First-principles data

When AgAl3Cu (space group Cm) (uniaxially strained by +2.4% along [100], zero transverse strain) is calculated with SCAN, the density of states within about 0.2 eV of the Fermi energy is 0.322 states/eV per atom.
When Si6TaTiV (space group P2) is calculated with MS2, the density of states within about 0.2 eV of the Fermi energy is 0.286 states/eV per atom.
We ran LDA on GeO4Zr (space group P-4m2) (remark: doubtful) and found that its hole effective mass (harmonic mean over directions) is 1.530 m_0.
We ran PBE+D3(BJ) on MgSnO2 (space group I4mm) and found that its formation energy is -1.91 eV per atom.
When Ge3Pt4Si3 (space group P-6m2) (uniaxial [11-20] strain of +1%) is calculated with r2SCAN, the calculated band gap is 0.00 eV.
We ran PBEsol on antifluorite Rb2S (space group Fm-3m) (2 GPa) (remark: without LO-TO splitting) and found that its top zone-centre optical mode is 175 1/cm.
We ran HSE06@PBE on Ga3InN4 (space group Pm) (uniaxial [010] strain of -1%) and found that its calculated band gap is 1.91 eV. Measurements on In0.25Ga0.75N (alloy, wurtzite, P63mc) find a band gap of 2.71 eV (film, spectroscopic ellipsometry).
When O2Zr (space group Pca2_1) (uniaxially strained by +2.4% along [001], zero transverse strain) is calculated with rigid-ion Morse (force field), the elastic strain energy is 9.861 meV/atom and the applied uniaxial stress (σ > 0 for tension) is 11.40 GPa.
We ran r2SCAN on β′-AgZn (space group Pm-3m) and found that its cell volume per atom is 15.5 Å³/atom. When it is measured, the volume is 15.72 Å³/atom (diffraction).
We ran PBE on GeHfO8Si2 (space group P2) and found that its calculated band gap is 3.40 eV.
When B2HfO5 (space group P21/c) (+6.75% shear strain between [001] and [010]) is calculated with PBE, the elastic strain energy is 18.11 meV/atom and the shear stress is 9.877 GPa.
We ran LDA on a sheet of HfS2Se2Sn and found that its lattice constant a is 3.618 Å, its unit-cell parameter b is 6.420 Å, its average distance from each atom to its closest neighbor is 2.573 Å and its thickness t measured between outermost atomic centres is 3.248 Å.
We ran r2SCAN on AgMo (space group Cmmm) and found that its cell volume per atom is 16.2 Å³/atom.
When Ca2HfO6Ta (space group P4/mmm) (2.5 GPa) is calculated with LDA, the lattice constant a is 5.625 Å, the c is 3.978 Å, the ρ is 7.066 g/cm3, the average distance from each atom to its closest neighbor is 2.141 Å and the ⟨d⟩ from the Hf site to its 6 NNs is 2.006 Å.
We ran PBEsol on Si4Ti3Zr (space group Pm) and found that its density of states within about 0.2 eV of the Fermi energy is 0.301 states/eV per atom.
We ran Stillinger-Weber (force field) on Zn2SSe (space group P3m1) (+2.4% biaxial strain in the (0001) plane, other dimensions held) and found that its elastic strain energy is 13.42 meV/atom and its average in-plane stress (tensile positive) is 4.029 GPa.
When AlO4Ta (space group Cmc2_1) (+2.25% (001) biaxial strain, out-of-plane dimension fixed) is calculated with MACE-MPA-0 (machine-learned potential), the elastic strain energy is 13.66 meV/atom and the average in-plane stress (tensile positive) is 7.567 GPa.
We ran LDA on Cl6K3Sc (space group Fm-3m) (remark: doubtful: it includes the strain energy of another functional's geometry) and found that its formation energy is -2.31 eV per atom.
We ran PET-MAD-S 1.6+D3(BJ) (machine-learned potential) on InGa5N6 (space group P31m) (+1% biaxial strain in the (10-10) plane) and found that its elastic strain energy is 2.797 meV/atom and its average in-plane stress (tensile positive) is 3.644 GPa.
When AsNb2P (space group Imm2) ((001) in-plane biaxial strain of +0.8%) is calculated with PBEsol, the calculated band gap is 0.00 eV.
We ran LDA on W2Mo2Ge3Si5 (space group Pm) (remark: doubtful: it includes the strain energy of another functional's geometry) and found that its formation energy is -0.35 eV per atom.
When CRu2Te (space group Pmn2_1) is calculated with PET-OMAD-S (machine-learned potential), the formation energy is 0.31 eV per atom.
We ran PBEsol on Li2CdZnF6 (space group R3) (+2.4% uniaxial strain along [11-20], other dimensions held) and found that its calculated band gap is 3.75 eV.
When BaN3Sn (space group Pm-3m) (6 GPa) is calculated with r2SCAN, the density of states within about 0.2 eV of the Fermi energy is 1.040 states/eV per atom.